DFT results

Compound & Space group & System & Method & Remark & Result & experiment \\
\hline
InLaAu2Zn2 & C2/m & - & DFT (r2SCAN) & - & N(E) within ~0.2 eV of E_F 0.498 states/eV per atom; Voigt–Reuss–Hill shear modulus 30.05 GPa; isotropic Young's modulus in the Voigt–Reuss–Hill (VRH) scheme 80.70 GPa; Poisson's ratio (Hill) 0.343; longitudinal wave speed c_L in a polycrystal 3.499 km s⁻¹; transverse sound velocity v_t of the polycrystalline aggregate 1.712 km s⁻¹ & - \\
CdHfN2 & I41/amd & lattice parameters set to ZnHfN2 values & DFT (PBEsol) & - & conduction-band effective mass 0.51 mₑ & - \\
PbZn4S3Se2 & I-4m2 & - & DFT (r2SCAN) & - & conduction-band effective mass 0.78 mₑ & - \\
Ba3CaRu2O9 & P-3m1 & - & MACE-MPA-0 (machine-learned potential) & - & average volume per atom 14.5 Å^3/atom & Ba3CaRu2O9 (P63/mmc): volume 14.64 Å³/atom (diffraction) \\
Hf5Zn3 & P4/mmm & - & DFT (r2SCAN) & - & formation energy from the elements -0.21 eV/atom & - \\
RuCo8 & I4/mmm & - & DFT (r2SCAN) & doubtful & reflectance R at λ = 589 nm 64.28 %; optical constant n at 589 nm 2.945; extinction coefficient at 589 nm 4.173; optical constant n at 193 nm 1.041; extinction coefficient at 193 nm 1.847 & - \\
Cu5Ni3 & Cmmm & - & DFT (r2SCAN) & - & calculated band-gap energy 0.00 eV & - \\
LaTaN2O & Fmmm & - & DFT (PBEsol) & - & calculated band-gap energy 0.59 eV & LaTaN2O (alloy, C2/m): band gap 1.9 eV (optical measurement) \\
Ga3AlN3As & Pm & - & PET-MAD-S 1.6 (machine-learned potential) & - & formation energy from the elements -0.54 eV/atom & - \\
Nb4B2SnSe & P-6m2 & - & DFT (PBEsol) & - & average volume per atom 15.4 Å^3/atom & - \\
Ni5Si & Cmmm & - & PET-OMat-S (machine-learned potential) & - & B_0 208 GPa & - \\
Ti3Ru4Zn & R-3m & - & hybrid DFT (HSE06) & - & calculated band-gap energy 0.00 eV & - \\
C29H23OP & Cc & at 0.5 GPa & rVV10 & - & average volume per atom 9.7 Å^3/atom & C29H23OP (Cc) at ambient pressure: volume 10.57 Å³/atom (273 K, diffraction) \\
CrRh2Te4 & C2/m & biaxially strained by -2% in the (100) plane & DFT (PBEsol) & - & average volume per atom 21.3 Å^3/atom & - \\
InGa5B2P8 & R3m & +1.6% uniaxial deformation along [0001], cell otherwise fixed & DFT (r2SCAN) & - & total energy per atom referenced to zero strain 3.196 meV per atom; axial stress under uniaxial loading (tensile positive) 3.430 GPa & - \\
C8H4As2 & P21/c & under 3 GPa pressure & rVV10 & doubtful & N(E) within ~0.4 eV of E_F 0.045 states/eV per atom & - \\
Co7Sn & Fm-3m & - & DFT (PBEsol) & doubtful & N(E) within ~0.2 eV of E_F 1.313 states/eV per atom & - \\
CdOsH6 & R-3 & - & DFT (r2SCAN) & doubtful: the cells may be in different spin or electronic states, so their differences needn't come from the stated change & N(E) within ~0.2 eV of E_F 0.709 states/eV per atom & - \\
Zn2PtO4 & Cmmm & - & DFT (r2SCAN) & - & lattice constant a 6.006 Å; length of lattice vector b 8.684 Å; unit-cell edge length c 3.073 Å; theoretical density 8.078 g/cm³; average nearest-neighbor distance 2.061 Å & - \\
Al3PtAu2 & P4/mmm & - & DFT (PBEsol) & - & N(E) within ~0.2 eV of E_F 0.273 states/eV per atom & - \\
MoP2 & Cmc21 & - & DFT (LDA) & - & N(E) within ~0.2 eV of E_F 0.163 states/eV per atom & - \\
Cs3ClBr2 & P-3m1 & - & DFT (LDA) & - & conduction-band effective mass 0.34 mₑ & - \\
Cd4Be3S6Se & R3m & - & hybrid DFT (HSE06) & - & average volume per atom 20.9 Å^3/atom & - \\
YMnPtP2 & I-4m2 & - & DFT (PBEsol) & - & N(E) within ~0.2 eV of E_F 0.505 states/eV per atom & - \\
Fe2CoB2 & Immm & under 10 GPa pressure & SevenNet-0 (machine-learned potential) & - & average volume per atom 8.4 Å^3/atom & - \\
CaCu4As2 & R-3m & under +1.2% shear between [11-20] and [1-100] & DFT (r2SCAN) & - & N(E) within ~0.2 eV of E_F 0.183 states/eV per atom; total energy per atom referenced to zero strain 0.360 meV per atom; shear stress σ_s 0.606 GPa & - \\
PdNi2B & Cmcm & -1% biaxial strain in the (001) plane & BLYP & - & N(E) within ~0.2 eV of E_F 0.589 states/eV per atom & - \\
MoBr3 & Pm-3m & - & HSEsol & not the ground state; doubtful: the result may owe much to the strain of another method's geometry & magnetic moment per atom 0.75 μ_B/atom & - \\
Fe2Ru5Si & Pbam & - & hybrid DFT (HSE06) & not the ground state & magnetic moment per atom 0.71 μ_B/atom & - \\
ZrVW & Imma & under uniaxial strain of -1.2% in the [001] direction & DFT (PBEsol) & - & average volume per atom 17.0 Å^3/atom & - \\
Be4RuGe & F-43m & - & optPBE-vdW & - & formation energy from the elements -0.18 eV/atom & - \\
Ta3Nb3W4Mo4 & Amm2 & Amm2 atomic arrangement with 67% mixed pairs & SOGGA & doubtful: it includes the strain energy of another functional's geometry & energy per atom referenced to the Cmmm atomic arrangement 0.483 meV per atom & - \\